Computed values

PBE gives trigonal Na2S4TiW [P3m1] (external pressure of 1 GPa) (remark: doubtful) a magnetic moment per atom of 0.1 Bohr magnetons per atom.

PBEsol gives orthorhombic CoRu7 [Cmmm] (in the Fe7Co lattice) a magnetic moment per atom of 0.1 Bohr magnetons per atom.

PBEsol gives rhombohedral ordered MnNi2In0.5Ga0.5 [R-3m] (uniaxial strain ∥ [1-100]: -2.4%) a magnetic moment per atom of 1.0 Bohr magnetons per atom. In the lab, unstrained MnNi2In0.5Ga0.5 (alloy, Fm-3m) shows a saturation moment per atom of 1.034 μB (6 K, SQUID magnetometry).

PBEsol gives orthorhombic MnRuS4 [Cmmm] (remark: not the ground state) a magnetic moment per atom of 0.3 Bohr magnetons per atom.

PBEsol predicts that monoclinic CrNaSe2 [C2/m] (external pressure of 2 GPa) (remark: not the ground state) has a magnetic moment per atom of 0.0 Bohr magnetons per atom. Measurements on CrNaSe2 (R-3m) at ambient pressure find a saturation moment per atom of 0.75 μB (single crystal, in a saturating field, 2 K, SQUID magnetometry).

PBEsol predicts that rhombohedral Co4Fe2GeIn [R-3m] has a magnetic moment per atom of 1.3 Bohr magnetons per atom.

LDA gives orthorhombic CoCu2Pt [Cmmm] a magnetic moment per atom of 0.5 Bohr magnetons per atom.

LDA+U predicts that NaFeO2 [C2/m] (+1% biaxial strain in the (100) plane) has a magnetic moment per atom of 0.0 Bohr magnetons per atom. Measurements on unstrained NaFeO2 (R-3m) find a saturation moment per atom of 1.25 μB (in a saturating field, pulsed-field magnetization to 25 T).

LAK predicts that Co2Li11 [I-43m] (remark: not the ground state) has a magnetic moment per atom of 0.2 Bohr magnetons per atom.

PBE predicts that Ti3Co3Ge2Si [P-6] (-1.5% biaxial strain in the (10-10) plane) has a magnetic moment per atom of 0.1 Bohr magnetons per atom.

PBEsol predicts that orthorhombic MnO6Pb2V [Pmm2] has a magnetic moment per atom of 0.4 Bohr magnetons per atom.

PBEsol predicts that Mn3SeTe2 [Imm2] has a magnetic moment per atom of 2.4 Bohr magnetons per atom.